Simulation summary

KSbS₂ (C2/c)
functional: PBE
hole effective mass mh* harmonically averaged over directions: 0.974 m_0

Cu₂InScO₄ (P3̄m1)
functional: r²SCAN+D3(BJ)
formation energy from the elements: -1.96 eV atom⁻¹

CaPbZr2O6 (Amm2)
functional: LAK
theoretical band-gap energy: 3.93 eV

Ni₂SeTe (P3̄m1)
functional: PET-OMat-S (machine-learned potential)
Hill shear modulus: 23.36 GPa
Young's modulus (Voigt–Reuss–Hill average): 65.08 GPa
c11: 142.0 GPa
c12: 92.11 GPa
c13: 76.67 GPa
c33: 139.3 GPa

Ge2InSb3Se8 (C222)
functional: rev-vdW-DF2
average DOS within approximately ±0.4 eV of the Fermi level: 0.275 states/eV per atom

Mo₃Si₅C₈ (P3m1), biaxially strained by +2% in the (101̄0) plane
functional: PW91
average DOS within approximately ±0.4 eV of the Fermi level: 0.405 states/eV per atom

Zn₆P₃BrCl₂ (P31m)
functional: PBE+D3(BJ)
formation energy from the elements: -0.42 eV atom⁻¹

Os3Si (Fm-3m)
functional: PBEsol
volume per atom: 13.7 Å3/atom

CdTiH3F3 (Pmmm), -2.4% uniaxial strain along [010]
functional: PBEsol
distance from cadmium to the furthest atom in its first coordination sphere: 1.864 Å
mean transverse normal strain: 0.129 %

GaAl₃As₄ (Cc)
functional: r2SCAN
remark: doubtful
me*: 0.35 m_0

perovskite SrTaNO₂ (I4/mcm)
functional: PBEsol
theoretical band-gap energy: 0.78 eV
experiment: optical gap 2.1 eV (powder, diffuse reflectance onset)

NiAu (C2/m), biaxially strained by -1% in the (100) plane
functional: PBE
volume per atom: 14.1 Å3/atom

ZrPtSiP (P4/nmm)
functional: r2SCAN
average DOS within approximately ±0.2 eV of the Fermi level: 0.412 states/eV per atom

petedunnite (CaZnSi₂O₆)
functional: r2SCAN
me*: 0.42 m_0

MgZn₅O₆ (Cm), ε_[100] = +2.4%, uniaxial
functional: PBE
hole effective mass mh* harmonically averaged over directions: 0.578 m_0
elastic strain energy: 2.322 meV/atom
σ (uniaxial, tension positive): 2.877 GPa

VHI (P63/mmc)
functional: r²SCAN+rVV10
theoretical band-gap energy: 0.00 eV

Ga₃AlO₆ (Cm)
functional: PBE+D3
remark: doubtful: the differences between the cells may be largely numerical noise or rounding
hole effective mass mh* harmonically averaged over directions: 3.211 m_0

TiSnTaS6 (P3m1), +2% biaxial strain in the (0001) plane, other dimensions held
functional: r²SCAN+D3(BJ)
average DOS within approximately ±0.2 eV of the Fermi level: 0.320 states/eV per atom
elastic strain energy: 9.308 meV/atom
average of the two in-plane principal stresses (tension taken as positive): 3.617 GPa

Co₃NiSiGe (Pm)
functional: PBE
net magnetization: 0.29 μ_B/atom

NbTaC₂ (R3̄m)
functional: MACE-MPA-0 (machine-learned potential)
volume per atom: 11.3 Å3/atom

PbSi2C2Sn (P3m1), -3.6% uniaxial strain along [0001], other dimensions held
functional: rev-vdW-DF2
remark: doubtful
elastic strain energy: 7.942 meV/atom

C (R3̄m), (0001) plane strained biaxially by +1.6%, remaining dimensions unchanged
functional: rev-vdW-DF2
elastic strain energy: 16.54 meV/atom
average of the two in-plane principal stresses (tension taken as positive): 17.93 GPa

Mo₃Nb₃Al₂C₄ (P3̄m1), ε_[112̄0] = -1.5%, uniaxial
functional: PBE
volume per atom: 12.9 Å3/atom

WMoMnB₂ (Cmmm), biaxially strained by -1.5% in the (001) plane
functional: PBEsol
theoretical band-gap energy: 0.00 eV

Bi₂Te₂S (R3̄m), (0001) plane strained biaxially by +3.6%, remaining dimensions unchanged
functional: PBE+D3(BJ)
softest optical mode frequency at q = 0 (negative if unstable): 31.20 cm⁻¹

K₂TaVO₆ (P4/mmm), pressure: 4 GPa
functional: vdW-DF-cx
volume per atom: 11.7 Å3/atom

YGa₂ (P6/mmm)
functional: PBEsol
volumetric mass density: 6.210 g/cm³
mean NN distance: 2.660 Å
a: 4.187 Å
cell length c: 4.021 Å
Y-site bond length averaged over the 12 nearest neighbours: 3.144 Å
experiment: a = 4.2, c = 4.1 Å

KLiNb₂O₆ (R3)
functional: BLYP
theoretical band-gap energy: 2.55 eV

α-WP₂, biaxially strained by -1.5% in the (001) plane
functional: WC
average DOS within approximately ±0.2 eV of the Fermi level: 0.259 states/eV per atom

ZrHfN₂ (P4/mmm)
functional: LDA
formation energy from the elements: -2.20 eV atom⁻¹

Ni₃Ag₃Sn₂ (Pmm2)
functional: MACE-MPA-0 (machine-learned potential)
volume per atom: 16.1 Å3/atom

BeZn₃S₄ (P3m1)
functional: PBEsol+D3(BJ)
formation energy from the elements: -0.92 eV atom⁻¹